Computed values

HSE06+D3(BJ) predicts that C2 N2 Se3 (space group Pnma) has a computed band gap of 2.95 eV. optB88-vdW gives Ge1 O8 Si2 Sn1 (space group P3) a computed band gap of 3.64 eV. OFR2 gives MgAg2SiSSe3 (space group Cm) a computed band gap of 1.05 eV. HSE predicts that Cd1 Se4 Zn3 (space group P-4m2) has a computed band gap of 2.02 eV. As measured, Cd1 Se4 Zn3 (alloy, F-43m) has a band gap of 2.46 eV (film, 15 K, photoluminescence). HSE predicts that Al5 As2 B2 P5 (space group Imm2) has a computed band gap of 1.30 eV. GGA-PBEsol gives As3 Be2 Ge1 P1 Sn1 (space group P1) (pressure: 1 GPa) a computed band gap of 0.55 eV. GGA-PBEsol gives Ca5TaSb3O15 (space group P3m1) a computed band gap of 1.50 eV. rVV10 gives S2 Sn1 Sr1 (space group Amm2) a computed band gap of 0.26 eV. GGA-PBEsol gives Ir7In (space group Fm-3m) a computed band gap of 0.00 eV. DFT-LDA gives Cu3 Li1 Te4 Zr1 (space group P-43m) a computed band gap of 1.36 eV. vdW-DF-C09 predicts that Ga2 In4 La1 Pt1 (space group P4/mmm) has a computed band gap of 0.00 eV. HSE gives Lu2 Mo1 N6 W1 (space group R3) a computed band gap of 2.29 eV. r²SCAN predicts that cotunnite-type PbF2 has a computed band gap of 4.78 eV. Experimentally, PbF2 (cubic, Fm-3m) has a band gap of 5.0 eV. HSE gives ZnSc2Zr (space group P4/mmm) a computed band gap of 0.00 eV. r²SCAN gives Sn3Sb2Se6 (space group P-31m) (+2.25% shear strain between [11-20] and [0001]) a computed band gap of 0.00 eV. MS0 predicts that Al2BNP2 (space group Cm) (on the lattice of Ga2BNP2) has a computed band gap of 1.03 eV.